DFT results

Q: What does PBEsol give for Ga3ScO6 (space group R-3)?
A: The mean atomic volume is 10.5 Å3/atom.

Q: What does r²SCAN give for CdSnPAs (space group I212121) (-1% biaxial strain in the (100) plane)?
A: The mean atomic volume is 26.7 Å3/atom.

Q: What does r²SCAN give for Pb4CdSTe4 (space group R-3m) (at 2 GPa)?
A: The mean atomic volume is 30.5 Å3/atom.

Q: What does HSE06 give for Ti2SiO6 (space group P-31m)?
A: The mean atomic volume is 9.1 Å3/atom.

Task: estimate the EAM (force field) result for Ta5Cu (space group P2/m).
Answer: mean atomic volume 17.1 Å3/atom

Task: estimate the PET-MAD-S 1.6 (machine-learned potential) result for MgSnO3 (space group Pm-3m).
Answer: mean atomic volume 12.6 Å3/atom

Task: estimate the r2SCAN+D3(BJ)-ATM result for MgCdHg2Te4 (space group Pm).
Answer: mean atomic volume 34.5 Å3/atom

Q: What does MACE-MPA-0 (machine-learned potential) give for TiCoNiAl3 (space group I4/mmm)?
A: The mean atomic volume is 13.2 Å3/atom.

Q: What does PBEsol give for Mg3V2O8 (space group Cmce) (ε_biax = +1% in the (100) plane)?
A: The mean atomic volume is 11.2 Å3/atom.

Q: What does r²SCAN give for MgGa4O7 (space group C2/c)?
A: The mean atomic volume is 12.3 Å3/atom.

Task: estimate the PBEsol result for LaAg4 (space group I4/mmm).
Answer: mean atomic volume 21.0 Å3/atom

Task: estimate the PBEsol result for LaGaAsF (space group P4/nmm).
Answer: mean atomic volume 19.9 Å3/atom

Q: What does PET-OMAD-S (machine-learned potential) give for Sc2WB6 (space group P6/mmm)?
A: The mean atomic volume is 9.1 Å3/atom.

Q: What does TM give for Cs2PbBr6 (space group Fm-3m)?
A: The mean atomic volume is 35.4 Å3/atom.

Q: What does r²SCAN give for HgCd3O4 (space group Pmmm) (under uniaxial strain of +1.5% in the [010] direction)?
A: The mean atomic volume is 13.4 Å3/atom.

Q: What does r²SCAN give for VP (space group I4_1md)?
A: The mean atomic volume is 13.2 Å3/atom.
Measurements on VP (P63/mmc) find a volume of 13.62 Å³/atom (diffraction).

Q: What does PBEsol give for Mo3WO12 (space group Cm) (at 2 GPa)?
A: The mean atomic volume is 13.8 Å3/atom.

Q: What does PBEsol give for W2MoPt (space group P4/mmm)?
A: The mean atomic volume is 15.3 Å3/atom.

Q: What does optB88-vdW give for Na2PdH6 (space group Fm-3m) (under uniaxial strain of +2% in the [001] direction)?
A: The mean atomic volume is 10.9 Å3/atom.

Q: What does r2SCAN+SOC give for Cs2SCl4IBr (space group I4mm)?
A: The mean atomic volume is 33.1 Å3/atom.

Q: What does CHGNet 0.3.0 (machine-learned potential) give for PbSnO3 (space group C2/m)?
A: The mean atomic volume is 15.5 Å3/atom.
In experiments on PbSnO3 (Fd-3m), the volume is 15.39 Å³/atom (diffraction).

Q: What does MACE-MPA-0 (machine-learned potential) give for Zr3V3C5N (space group P4/mmm)?
A: The mean atomic volume is 11.1 Å3/atom.

Q: What does HSE06 give for Ga3Al2N3Sb2 (space group R3m)?
A: The mean atomic volume is 16.8 Å3/atom.

Q: What does PBEsol give for ZrAlSb2 (space group Amm2)?
A: The mean atomic volume is 22.2 Å3/atom.